DFT results

According to HSE, Li₂V₂Si₅O₁₃ in P-1 has a calculated E_g (direct) of 3.53 eV.
At the HSE level, BaIn₂O₄ in P2₁/c shows a calculated E_g (direct) of 2.71 eV. As measured, BaIn2O4 (P21/c) has a band gap of 2.8 eV (monoclinic, powder, diffuse reflectance).